triclinic CaGe2O5 (#2) by PBE => volume 11.9 Å³/atom [experimental value: volume = 11.35 Å³/atom (diffraction)]
tetragonal AlCuTi2 (#123) by LAK => density of states within about 0.2 eV of the Fermi level 1.117 states/eV per atom, mean Fermi velocity 3.030 10⁵ m/s
tetragonal Al2GaInN4 (#82), external pressure of 10 GPa by r²SCAN => mean electronic relative permittivity 5.036
Sn3Sb4 (P63/m) by PBE => density 4.997 g/cm³, mean distance to the nearest neighbour 2.913 Å, lattice constant a 11.81 Å, lattice constant c 4.639 Å, mean distance from the Sb site to its 3 nearest neighbours 2.930 Å
BaMn2Sb2O7 (C2) by r²SCAN => magnetic moment 0.67 μB/atom
zinc-blende scandium mononitride by HSE06 => computed band gap 3.60 eV [experimental value: ScN (rock salt, Fm-3m): band gap = 1.2 eV (ARPES)]
tetragonal Ru2TaTi (#123) by r²SCAN => density of states within about 0.2 eV of the Fermi level 0.710 states/eV per atom, mean Fermi velocity 3.595 10⁵ m/s
trigonal Mo3WSe2Te6 (#156), biaxially strained by -1.2% in the (0001) plane by rVV10 => volume 24.8 Å³/atom
NaCl-type sodium hydride, +2.4% axial strain in the [001] direction by PBE+D3(BJ) (remark: doubtful) => hole mass (harmonic mean over directions) 1.483 m_e
monoclinic BiLiCl4 (#12) by PBE+D3(BJ) => computed band gap 2.84 eV
tetragonal GeS2 (germanium(IV) sulfide) (#122), +3% axial strain in the [110] direction by HSE06@PBE => computed band gap 3.60 eV [experimental value: unstrained GeS2 (amorphous): optical gap = 3.15 eV]
rhombohedral Al2Ga3Sb5 (#160), -1.5% axial strain in the [11-20] direction by PBE (remark: doubtful: the gap is so narrow that the bands may be crossed or inverted) => computed smallest direct gap 0.064 eV [experimental value: Al0.4Ga0.6Sb (alloy, F-43m): band gap = 1.16 eV (300 K, cast ingot, p-type 8.6e17 to 2.8e18 cm-3, optical)]
tetragonal Mg2Sn3CdO6 (#99) by PBE+D3(BJ) => formation energy -1.53 eV/atom
tetragonal Cu3IrNb4 (#123), cell parameters taken from Zr4IrCu3 by LDA => density of states within about 0.2 eV of the Fermi level 1.152 states/eV per atom
MoAl2 (P4/mmm), +1.5% biaxial strain in the (001) plane, other dimensions held by r²SCAN => density of states within about 0.2 eV of the Fermi level 0.463 states/eV per atom, mean Fermi velocity 4.321 10⁵ m/s, energy relative to the unstrained cell 6.199 meV/atom, mean in-plane stress, positive in tension 3.394 GPa
monoclinic SiSeI2 (#12) by PBE (remark: doubtful: it includes the strain energy of another functional's geometry) => formation energy -0.02 eV/atom